DFT results

NiPtSi2Ti2 (Pmn2_1), -0.75% equibiaxial strain in (010) / DFT-PBEsol / lattice constant a 3.673 Å / lattice parameter b 6.236 Å / cell length c 7.120 Å / density 8.262 g cm⁻³ / ⟨dNN⟩ 2.411 Å / shortest center-to-vertex distance in the Ni coordination polyhedron 2.326 Å
AgCu2Pt (P2/m) / DFT-PBEsol / lattice constant a 4.503 Å / lattice parameter b 2.764 Å / cell length c 4.735 Å / density 12.91 g cm⁻³ / ⟨dNN⟩ 2.642 Å / lattice angle β of the conventional cell 110.1 °
Ge5Si2Sn (R3m) / DFT-PBE / lattice constant a 4.102 Å / cell length c 40.18 Å / density 4.578 g cm⁻³ / ⟨dNN⟩ 2.469 Å / shortest center-to-vertex distance in the Ge coordination polyhedron 2.487 Å / longest center-to-vertex distance in the Ge coordination polyhedron 2.679 Å
Ga6AlN3As4 (R3m), +1% biaxial strain in the (0001) plane / DFT-PBEsol / lattice constant a 3.694 Å / cell length c 63.30 Å / density 5.241 g cm⁻³ / ⟨dNN⟩ 2.163 Å / shortest center-to-vertex distance in the N coordination polyhedron 1.926 Å / longest center-to-vertex distance in the N coordination polyhedron 2.199 Å
O2Ti (Pnma), -3% equibiaxial strain in (001) / DFT-PBEsol / lattice constant a 5.751 Å / lattice parameter b 3.616 Å / cell length c 9.320 Å / density 2.737 g cm⁻³ / ⟨dNN⟩ 1.812 Å / shortest center-to-vertex distance in the Ti coordination polyhedron 1.760 Å; vs observed: unstrained O2Ti (rutile, P42/mnm): density = 4.2 g/cm³ (293 K)
PtNiSi (F-43m) / DFT-PBE / lattice constant a 5.552 Å / density 10.94 g cm⁻³ / ⟨dNN⟩ 2.404 Å
Pd2Si4TiZr (Pm) / DFT-PBEsol / lattice constant a 4.842 Å / lattice parameter b 3.737 Å / cell length c 6.727 Å / density 6.334 g cm⁻³ / ⟨dNN⟩ 2.474 Å / lattice angle β of the conventional cell 90.30 °
α-cristobalite O2Si / DFT-PBE / lattice constant a 5.092 Å / cell length c 7.111 Å / density 2.165 g cm⁻³ / ⟨dNN⟩ 1.625 Å / shortest center-to-vertex distance in the O coordination polyhedron 1.625 Å / longest center-to-vertex distance in the O coordination polyhedron 1.625 Å; vs observed: a = 4.979, c = 6.95 Å (low-cristobalite), density = 2.26 g/cm³ (cristobalite, X-ray density, phase in fly ash sintered at 1200 C, X-ray diffraction)
BaO6SrTi2 (Fm-3m) / DFT-PBE / lattice constant a 7.969 Å / density 5.468 g cm⁻³ / ⟨dNN⟩ 2.157 Å / shortest center-to-vertex distance in the Ba coordination polyhedron 2.818 Å / longest center-to-vertex distance in the Ba coordination polyhedron 2.818 Å
CrLaO4Sr (P2_12_12_1) / PBE+U / lattice constant a 5.802 Å / lattice parameter b 6.925 Å / cell length c 10.18 Å
CoCu (Pmm2), +0.75% equibiaxial strain in (001) / DFT-PBEsol / lattice constant a 2.491 Å / lattice parameter b 3.578 Å / cell length c 7.428 Å / density 9.214 g cm⁻³ / ⟨dNN⟩ 2.440 Å / shortest center-to-vertex distance in the Cu coordination polyhedron 2.418 Å
BLiO2 (P2_1/c), -0.75% [001] uniaxial strain / DFT-PBEsol / lattice constant a 5.860 Å / lattice parameter b 4.370 Å / cell length c 6.357 Å / density 2.247 g cm⁻³ / ⟨dNN⟩ 1.498 Å / shortest center-to-vertex distance in the O coordination polyhedron 1.332 Å; vs observed: BLiO2 (monoclinic, infinite BO2 chains, P21/c): a = 5.853, b = 4.346 Å (single crystal, P2_1/c setting, single-crystal XRD, on the paper's own axes); unstrained BLiO2 (P21/c): density = 2.18 g/cm³
Fe11MoTb (Imm2) / DFT-PBE / lattice constant a 4.694 Å / lattice parameter b 8.432 Å / cell length c 8.519 Å
Se2TaTe2W (P3m1) / PBE+D3(BJ) / lattice constant a 3.427 Å / cell length c 26.53 Å / density 9.571 g cm⁻³ / ⟨dNN⟩ 2.647 Å / shortest center-to-vertex distance in the W coordination polyhedron 2.553 Å / longest center-to-vertex distance in the W coordination polyhedron 2.720 Å
In2Ga5N7 (I-4m2), -1.6% biaxial strain in the (001) plane / DFT-PBEsol / lattice constant a 3.215 Å / cell length c 33.24 Å / density 6.539 g cm⁻³ / ⟨dNN⟩ 1.975 Å / shortest center-to-vertex distance in the Ga coordination polyhedron 1.946 Å / longest center-to-vertex distance in the Ga coordination polyhedron 1.955 Å
Ti2PBr (P-6m2), -1% biaxial strain in the (0001) plane / DFT-PBE / lattice constant a 3.315 Å / cell length c 7.084 Å / density 5.090 g cm⁻³ / ⟨dNN⟩ 2.536 Å / shortest center-to-vertex distance in the P coordination polyhedron 2.459 Å / longest center-to-vertex distance in the P coordination polyhedron 2.459 Å
C3Ge2Si3Sn2 (R3m) / DFT-PBE / lattice constant a 3.627 Å / cell length c 45.20 Å / density 4.865 g cm⁻³ / ⟨dNN⟩ 2.107 Å
Ge2SeTe (P3m1), +0.75% [11-20] uniaxial strain / DFT-PBEsol / lattice constant a 4.043 Å / cell length c 20.20 Å / density 6.099 g cm⁻³ / ⟨dNN⟩ 2.738 Å / shortest center-to-vertex distance in the Te coordination polyhedron 2.804 Å / longest center-to-vertex distance in the Te coordination polyhedron 3.100 Å
Dy4Fe3Sn7V (Pmm2) / DFT-PBE / lattice constant a 4.454 Å / lattice parameter b 4.515 Å / cell length c 16.92 Å
Li4Fe4As3Bi (P4mm), spins ferromagnetic / DFT-PBEsol / lattice constant a 5.401 Å / cell length c 6.219 Å / density 6.269 g cm⁻³ / ⟨dNN⟩ 2.479 Å
Ag3KSe2 (C2/m), +1.5% equibiaxial strain in (010) / DFT (r2SCAN) / lattice constant a 16.78 Å / lattice parameter b 4.323 Å / cell length c 9.006 Å / density 5.848 g cm⁻³ / ⟨dNN⟩ 2.764 Å / shortest center-to-vertex distance in the Ag coordination polyhedron 2.611 Å; vs observed: Ag3KSe2 (C2/m): a = 16.61, b = 4.384, c = 8.759 Å (crystal structure determination, on the paper's own axes)
AlCN4Nb4 (R3m), at 7.5 gigapascals / DFT (r2SCAN) / lattice constant a 3.031 Å / cell length c 38.45 Å / density 7.598 g cm⁻³ / ⟨dNN⟩ 2.129 Å / Al-site bond length averaged over the 6 nearest neighbours 2.064 Å
Hf3S4Se2 (P-3m1) / PBE+D3(BJ) / lattice constant a 3.637 Å / cell length c 17.60 Å / density 6.768 g cm⁻³ / ⟨dNN⟩ 2.579 Å / shortest center-to-vertex distance in the Se coordination polyhedron 2.650 Å / longest center-to-vertex distance in the Se coordination polyhedron 2.650 Å
Ge3NiPt5Si (Amm2) / DFT-PBEsol / lattice constant a 7.365 Å / lattice parameter b 3.463 Å / cell length c 11.95 Å / density 13.96 g cm⁻³ / ⟨dNN⟩ 2.466 Å / shortest center-to-vertex distance in the Ge coordination polyhedron 2.468 Å
LiMo3O4 (Cmmm), at 20 gigapascals / DFT-PBE / lattice constant a 6.087 Å / lattice parameter b 8.922 Å / cell length c 2.672 Å / density 8.210 g cm⁻³ / ⟨dNN⟩ 1.911 Å / Mo-site bond length averaged over the 6 nearest neighbours 2.186 Å
Hf3O8Si (C2/m) / DFT-PBE / lattice constant a 9.285 Å / lattice parameter b 6.228 Å / cell length c 4.744 Å / density 8.371 g cm⁻³ / ⟨dNN⟩ 1.926 Å / lattice angle β of the conventional cell 90.27 °
Br5CsPbSn (Fmmm) / DFT-PBE / lattice constant a 12.13 Å / lattice parameter b 12.16 Å / cell length c 16.16 Å / density 4.780 g cm⁻³ / ⟨dNN⟩ 3.005 Å
Al2N5Sc3 (C2/m) / DFT-PBE / lattice constant a 9.627 Å / lattice parameter b 4.415 Å / cell length c 6.791 Å / density 4.136 g cm⁻³ / ⟨dNN⟩ 2.090 Å / lattice angle β of the conventional cell 133.9 °
La5Sn3 (P6_3/mcm) / DFT-PBEsol / lattice constant a 9.433 Å / cell length c 6.811 Å / density 6.649 g cm⁻³ / ⟨dNN⟩ 3.267 Å / shortest center-to-vertex distance in the Sn coordination polyhedron 3.232 Å / longest center-to-vertex distance in the Sn coordination polyhedron 3.977 Å
CoOPtSe (R3m), +1.5% [1-100] uniaxial strain / DFT-PBE / lattice constant a 3.173 Å / cell length c 19.96 Å / density 10.10 g cm⁻³ / ⟨dNN⟩ 2.075 Å / shortest center-to-vertex distance in the Pt coordination polyhedron 1.994 Å / longest center-to-vertex distance in the Pt coordination polyhedron 1.994 Å
tetragonal Ruddlesden-Popper Hf2O7Sr3, at 4.5 gigapascals / DFT (r2SCAN) / lattice constant a 4.058 Å / cell length c 20.69 Å / density 7.133 g cm⁻³ / ⟨dNN⟩ 2.163 Å / shortest center-to-vertex distance in the Hf coordination polyhedron 2.030 Å / longest center-to-vertex distance in the Hf coordination polyhedron 2.059 Å
Ba2O6SnZr (P4/mmm) / DFT-PBEsol / lattice constant a 5.857 Å / cell length c 4.172 Å / density 6.735 g cm⁻³ / ⟨dNN⟩ 2.242 Å / shortest center-to-vertex distance in the Ba coordination polyhedron 2.929 Å / longest center-to-vertex distance in the Ba coordination polyhedron 2.939 Å